| crystal | symmetry | system | experiment | functional | remark | result |
|---|---|---|---|---|---|---|
| strontium magnesium sulfide (Sr2MgS3) | P-3m1, No. 164 | (10-10) face, slab thickness = 7.0 Å | - | DFT-HSE06 | - | E_surf 0.78 J m⁻² |
| K2Sr2Ge2O7 | P-3, No. 147 | - | - | MACE-MPA-0 (machine-learned potential) | - | highest Γ-point phonon frequency of the simulation cell 785.9 cm-1 |
| baddeleyite-type TaNO | - | Y atom occupying a Ta lattice site, 1 of 8 replaced | - | optB86b-vdW | doubtful: it includes the strain energy of another functional's geometry | substitution energy E_sub 1.88 eV |
| In3GaSe3S | - | neutral antisite S on the In sublattice (next to 1 Ga and 3 Se) in a sheet, 32-atom cell, μi = μi(pure element) | - | DFT-r2SCAN | - | energy of formation 2.62 eV |
| zirconium tin germanide (Zr5SnGe2) | Fmmm, No. 69 | Al atom occupying a Ge lattice site, 1 of 8 replaced | - | DFT-HSE06 | - | substitution energy E_sub 1.13 eV |
| Sr6SiGeN6 | R3, No. 146 | - | - | MACE-MPA-0 (machine-learned potential) | - | V/N 18.7 Å^3/atom |
| Sc3P2Bi | P63/mmc, No. 194 | Hf atom occupying a Sc lattice site (3-fold site), 1 of 18 replaced | - | DFT-HSE06 | - | average DOS within approximately ±0.4 eV of the Fermi level 0.298 states/eV per atom |
| zinc indium oxide (Zn2In2O5) | R3m, No. 160 | - | - | DFT-PBEsol | - | elastic stiffness constant C13 92.95 GPa; elastic stiffness constant C33 211.7 GPa; elastic stiffness constant C44 44.53 GPa; νH 0.361; aggregate compressional wave velocity VP 5.735 km s⁻¹; polycrystalline transverse sound velocity 2.678 km s⁻¹ |
| Cd5Pb3Sn2Se4Te6 | C2, No. 5 | - | - | DFT (LDA) | doubtful: it includes the strain energy of another functional's geometry | energy of mixing ΔE_mix (reference states: Pb4SnSe2Te3 and Cd4SnSe2Te3, both in space group Imm2) 30.93 meV per atom |
| MgCu2SiS2Se2 | Fmm2, No. 42 | - | - | MACE-MPA-0 (machine-learned potential) | - | polycrystalline shear modulus in the Voigt-Reuss-Hill approximation 22.65 GPa; isotropic Young's modulus in the Voigt–Reuss–Hill (VRH) scheme 60.76 GPa; νH 0.342; aggregate compressional wave velocity VP 4.837 km s⁻¹; polycrystalline transverse sound velocity 2.373 km s⁻¹; Debye temperature (elastic) 288.9 K |
| Cd3O2S | Cc, No. 9 | (010) face, slab thickness = 11.3 Å | - | DFT-r2SCAN | - | E_surf 0.63 J m⁻² |
| Sr2ZnGeN | P21/m, No. 11 | (010) face, slab thickness = 5.6 Å | - | DFT-HSE06 | - | work function Φ 2.59 eV |
| nickel vanadium oxide (NiVO4) | C2/m, No. 12 | - | - | r²SCAN+rVV10 | doubtful: it includes the strain energy of another functional's geometry | formation energy -1.89 eV per atom |
| rock-salt AlP | Fm-3m, No. 225 | - | - | DFT-r2SCAN | - | V/N 16.0 Å^3/atom |
| Ca-Pd-Au compound Ca6PdAu5 | Cmmm, No. 65 | (010) face, slab thickness = 15.1 Å | - | DFT-r2SCAN | - | average DOS within approximately ±0.2 eV of the Fermi level 0.617 states/eV per atom |
| tantalum silicide (TaSi2) | P3212, No. 153 | Sc atom occupying a Ta lattice site, 1 of 9 replaced | - | r²SCAN+rVV10 | - | substitution energy E_sub 0.17 eV |
| sodium calcium vanadium oxide (NaCaVO4) | Cmcm, No. 63 | - | a = 5.869, b = 9.3, c = 7.156 Å (powder XRD, on the paper's own axes) | DFT-r2SCAN | - | a 5.876 Å; b lattice parameter 9.262 Å; c lattice constant 7.120 Å |
| Co6BSn2 | Fm-3m | (111) surface, 8.6 Å film | - | DFT-HSE06 | doubtful | average DOS within approximately ±0.2 eV of the Fermi level 0.195 states/eV per atom; spin polarization around the Fermi energy -14.99 % |
| barium chromium sulfide (BaCrS3) | P63/mmc, No. 194 | Al atom occupying a Cr lattice site, 1 of 6 replaced | - | DFT-HSE06 | - | average DOS within approximately ±0.4 eV of the Fermi level 0.317 states/eV per atom; spin polarization around the Fermi energy 59.46 %; total magnetization of the cell 9.079 μB; maximum site-projected spin moment 2.762 μB |
| scandium ruthenium phosphide (ScRu2P2) | I4/mmm, No. 139 | - | - | PET-OMat-S (machine-learned potential) | - | V/N 14.9 Å^3/atom |
| Zn2Sn2BiAsSb2 | P1, No. 1 | - | - | PET-OMAD-S (machine-learned potential) | - | bulk modulus 46 GPa |
| Mg3Al2Cd16Te21 | Cm | close pair | - | r²SCAN+SOC | doubtful: it includes the strain energy of another functional's geometry | binding energy Eb of the defect pair (negative for attraction) -0.183 eV |
| Ti3TaNb | C2/m | - | - | DFT-PBEsol | - | V/N 17.0 Å^3/atom |
| VO2 | C2/m | - | - | DFT-r2SCAN | - | average DOS within approximately ±0.4 eV of the Fermi level 0.390 states/eV per atom; spin polarization around the Fermi energy 99.73 %; polycrystalline shear modulus in the Voigt-Reuss-Hill approximation 70.20 GPa; isotropic Young's modulus in the Voigt–Reuss–Hill (VRH) scheme 183.3 GPa; maximum site-projected spin moment 1.239 μB; νH 0.305 |
| In5NAs4 | I-4, No. 82 | neutral H in an interstitial position, 30-atom cell, μi = μi(pure element) | - | DFT-r2SCAN | - | energy of formation 0.71 eV |
| cadmium zinc selenide (CdZn5Se6) | C222, No. 21 | Fe atom occupying a Zn lattice site (site 1 of 3), 1 of 10 replaced | - | DFT-r2SCAN | - | total magnetization of the cell 4 μB; maximum site-projected spin moment 3.441 μB |
| LiLa2FeO6 | R-3 | Zn substituting for Fe, 1 in 4 | - | r²SCAN+rVV10 | not the ground state; doubtful | computed largest energy gap near the Fermi level 0.489 eV |
| shcherbinaite (V2O5) | - | (100) face, slab thickness = 5.3 Å | - | DFT-HSE06 | - | ionization energy 9.64 eV |
| NaCuTiF6 | P312 | - | - | PET-MAD-S 1.6 (machine-learned potential) | - | formation energy -3.01 eV per atom |
| Hf-Zn-Ga compound Hf2Zn2Ga | Cmmm, No. 65 | - | - | PET-OMat-S (machine-learned potential) | - | formation energy -0.28 eV per atom |
| lanthanum tantalum nitride (LaTa2N4) | Cmcm, No. 63 | Y atom occupying a La lattice site, 1 of 6 replaced | - | r²SCAN+SOC | doubtful: it includes the strain energy of another functional's geometry | substitution energy E_sub -0.49 eV |
| La-Rh-Ga compound LaRhGa | P4/nmm, No. 129 | (100) face, slab thickness = 8.6 Å | - | HSE12s | doubtful: it includes the strain energy of another functional's geometry | E_surf 1.05 J m⁻² |